First-principles data

Ba2ZrTiO6 (Fm-3m); r²SCAN; bulk modulus: 172 GPa
FeAuF5 (C2/c); r2SCAN+rVV10; bulk modulus: 32 GPa
Ni7Fe10O24 (P3m1); r²SCAN; bulk modulus: 175 GPa
Ni9Ge (R-3m); r²SCAN; bulk modulus: 215 GPa
Cr4Ti5Si3O20 (P1); r2SCAN+U; bulk modulus: 158 GPa
Fe3Ge (Immm); r²SCAN; bulk modulus: 151 GPa
Co20Al3B6 (Fm-3m); GGA-PBEsol; bulk modulus: 258 GPa
ScCrCAs (P6_3mc); r²SCAN; bulk modulus: 131 GPa
Sr2HgTl (Fm-3m); r2SCAN+rVV10; bulk modulus: 34 GPa
Cu2FeAlO4 (P-3m1); r2SCAN+U; bulk modulus: 170 GPa
CaMn2F6 (Immm); r2SCAN+U; bulk modulus: 106 GPa
CoPd2Te2 (Ibam); GGA-PBEsol; bulk modulus: 125 GPa
orthorhombic perovskite BiInO3 (Pna2_1); r²SCAN; bulk modulus: 105 GPa
MgFe3AlZrO9 (P3c1); r²SCAN; bulk modulus: 183 GPa
Ho4Os7Si6 (Im-3m); r²SCAN; bulk modulus: 192 GPa
Mn6IrGa (Fm-3m); r²SCAN; bulk modulus: 68 GPa
LiCuO2 (Fd-3m); r2SCAN+U; bulk modulus: 139 GPa
LuCuO3 (R3c); r2SCAN+U; bulk modulus: 137 GPa
KSrLaTi2ReO9 (P3c1); r2SCAN+U; bulk modulus: 193 GPa
MgB2C2 (Cmce); r2SCAN+rVV10; bulk modulus: 167 GPa
Hf3Fe6H8 (I4_1/a); r²SCAN; bulk modulus: 149 GPa
NbN (Fm-3m); r²SCAN; bulk modulus: 326 GPa; vs lab value: bulk modulus 319 GPa (on a polycrystal)
Y2Th2Cr8Al5GeC6 (Amm2); r²SCAN; bulk modulus: 122 GPa
Na4Sn2OsVO12 (P-1); r²SCAN; bulk modulus: 138 GPa